Task: estimate the HSE12s result for MnPdP(100) surface (P4/nmm, no. 129) (5.4 Å thick film).
Answer: net magnetic moment 1.33 μB per atom

Task: estimate the LDA result for substitutional aluminum on the indium site (site 1 of 2) in ScIn4GaN6 (P3, no. 143) (1 of 12 replaced).
Answer: calculated widest gap near the Fermi level 1.066 eV and calculated gap between filled and empty levels 1.066 eV

Task: estimate the PBEsol result for Y substituting for Ru in RuAl2 (Fddd) (1 in 8).
Answer: calculated gap between filled and empty levels 0.000 eV

Task: estimate the MACE-MPA-0 (machine-learned potential) result for Ta3Nb4CN6 (I4mm, no. 107).
Answer: elastic constant C44 70.72 GPa and Poisson's ratio (Hill average) 0.357

Q: What does LDA give for the neutral aluminum vacancy in AlBN2 (R3m, no. 160) (64-atom supercell, elemental reference states) (remark: doubtful: it includes the strain energy of another functional's geometry)?
A: The formation energy is 8.64 eV.

Task: estimate the vdW-DF result for RbBrF6 (R-3m).
Answer: hole mass (harmonic mean over directions) 5.504 m_e

Q: What does r2SCAN give for PbCGe2Si6 (Cm)?
A: The density is 4.516 g/cm³, the mean distance to the nearest neighbour is 2.225 Å, the lattice constant a is 20.05 Å, the lattice constant b is 3.785 Å, the lattice constant c is 5.358 Å and the β of the conventional cell is 105.4 °.

Q: What does rMS-RPBEl give for the neutral molybdenum vacancy in Ta2W3MoN6 (P3m1, no. 156) (48-atom supercell, elemental reference states) (remark: doubtful: it includes the strain energy of another functional's geometry)?
A: The formation energy is 0.12 eV.

Task: estimate the PBEsol result for neutral antisite germanium on the aluminum sublattice in Hf4AlGe7 (C2, no. 5) (48-atom supercell, elemental reference states).
Answer: formation energy 0.14 eV

Task: estimate the HSE12 result for NaF3 (R-3m, no. 166).
Answer: calculated smallest direct gap 4.921 eV

Q: What does PBEsol give for Zr4Pt4SnGeSi2 (Pm, no. 6)?
A: The hole mass (harmonic mean over directions) is 0.491 m_e, the shear modulus (Hill average) is 66.95 GPa, the Young's modulus (Hill average) is 176.2 GPa, the highest zone-centre vibration of the computed cell is 300.2 cm⁻¹, the energy of mixing from Zr2Pt2GeSi and Zr2Pt2SnSi in the R3m structure is 5.120 meV/atom and the Poisson's ratio (Hill average) is 0.316.

Q: What does r2SCAN give for GaSn2Sb(110) surface (I-42d, no. 122) (11.2 Å thick film)?
A: The density of states within about 0.2 eV of the Fermi level is 0.126 states/eV per atom.

Task: estimate the LDA result for Li2OsCl6 (R-3, no. 148).
Answer: density of states within about 0.4 eV of the Fermi level 0.512 states/eV per atom, spin polarisation near the Fermi level -58.53 % and largest spin moment on one atom 1.373 μB

Task: estimate the optPBE-vdW result for neutral antisite iron on the silver sublattice in FePd9Ag2 (P4/mmm, no. 123) (supercell size: 24 atoms).
Answer: density of states within about 0.4 eV of the Fermi level 1.009 states/eV per atom, spin polarisation near the Fermi level -27.24 %, net spin moment of the cell 13.25 μB and largest spin moment on one atom 3.240 μB

Task: estimate the r2SCAN result for a thin (001)-oriented layer of Ca2CdO3 (slab thickness ca. 10 Å, Miller indices {110} referred to the underlying cubic lattice).
Answer: ionization potential 3.50 eV

Task: estimate the r2SCAN result for Li2NbO3 (C2/m, no. 12).
Answer: calculated band gap 0.77 eV

Q: What does r2SCAN+D3(BJ) give for ZrTi2Sn2Se10 (C2/m)?
A: The lattice constant a is 13.86 Å, the lattice constant b is 3.711 Å, the lattice constant c is 14.38 Å, the density is 5.456 g/cm³, the mean distance to the nearest neighbour is 2.607 Å and the β of the conventional cell is 91.92 °.

When PdS (P42/m) is measured, the band gap is 1.6 eV (approximate, n-type).
Q: What does PBEsol give for PdS (palladium(II) sulfide) (P42/mmc, no. 131)?
A: The calculated band gap is 0.00 eV.

Task: estimate the HSE06+D3(BJ) result for substitutional arsenic on the tellurium site (site 2 of 3) in Sb4Se3Te3 (Cm, no. 8) (1 of 9 replaced) (remark: doubtful: it includes the strain energy of another functional's geometry).
Answer: substitution energy 0.73 eV

Task: estimate the PBEsol result for L12 Co3Pd(111) surface (8.3 Å thick film).
Answer: surface energy 2.08 J/m²

Q: What does PBEsol give for Ga4AlP3As2 (R3m, no. 160)?
A: The calculated widest gap near the Fermi level is 1.208 eV and the calculated gap between filled and empty levels is 1.208 eV.

Experimentally, undoped LaGaO3 (Pnma) has a band gap of 4.4 eV.
Q: What does PBE0 give for As substituting for Ga in orthorhombic LaGaO3 (Pnma) (1 in 8)?
A: The calculated widest gap near the Fermi level is 4.756 eV and the calculated gap between filled and empty levels is 4.756 eV.

Q: What does r2SCAN+D3(BJ) give for neutral oxygen at an interstitial site in TaPt2S3Se3 (P3m1, no. 156) (supercell size: 36 atoms)?
A: The density of states within about 0.4 eV of the Fermi level is 0.146 states/eV per atom.

Task: estimate the HSE06 result for Ag4Cu(001) surface (Cmcm, no. 63) (4.0 Å thick film).
Answer: calculated band gap 0.00 eV

Q: What does r2SCAN give for substitutional magnesium on the scandium site in AlB2-type scandium diboride (1 of 8 replaced)?
A: The lattice constant a is 3.134 Å, the lattice constant c is 3.526 Å, the mean distance from the doped site to its 12 nearest neighbours is 2.540 Å and the change in volume per atom is -0.545 %.

Q: What does r2SCAN+rVV10 give for Ni7Ge2Si(100) surface (I4/mmm, no. 139) (5.4 Å thick film)?
A: The density of states within about 0.2 eV of the Fermi level is 0.606 states/eV per atom.

In the lab, bulk LiO (P63/mmc) shows an optical gap of 3.0 eV (powder, 295 K, UV/Vis diffuse reflectance).
Q: What does HSE06 give for a (010)-oriented surface of LiO (lithium peroxide) (Pnma, no. 62) (9.8 Å thick film)?
A: The calculated smallest direct gap is 4.288 eV.

Q: What does rVV10 give for a 2D sheet of Pb2GeBr6 (P-31m, no. 162) (2-layer)?
A: The cleavage energy is 0.24 J/m².

Q: What does r2SCAN give for Ru2IrCo4 (R3m, no. 160)?
A: The density of states within about 0.2 eV of the Fermi level is 0.959 states/eV per atom, the spin polarisation near the Fermi level is -25.89 % and the largest spin moment on one atom is 2.044 μB.

Q: What does PBEsol give for substitutional iron on the magnesium site (site 2 of 2) in Mg3V2O8 (magnesium orthovanadate) (Cmce, no. 64) (1 of 6 replaced)?
A: The net spin moment of the cell is 4 μB and the largest spin moment on one atom is 3.343 μB.

Q: What does HSE06+D3(BJ) give for a 2D sheet of Hf4S7Se (Cm, no. 8) (1-layer)?
A: The electron affinity is 4.90 eV.

Q: What does HSE06 give for a neutral Mo-on-Fe antisite in FeMoO4 (F-43m) (24-atom cell)?
A: The density of states within about 0.4 eV of the Fermi level is 0.218 states/eV per atom, the spin polarisation near the Fermi level is -98.65 %, the net spin moment of the cell is 12 μB and the largest spin moment on one atom is 3.488 μB.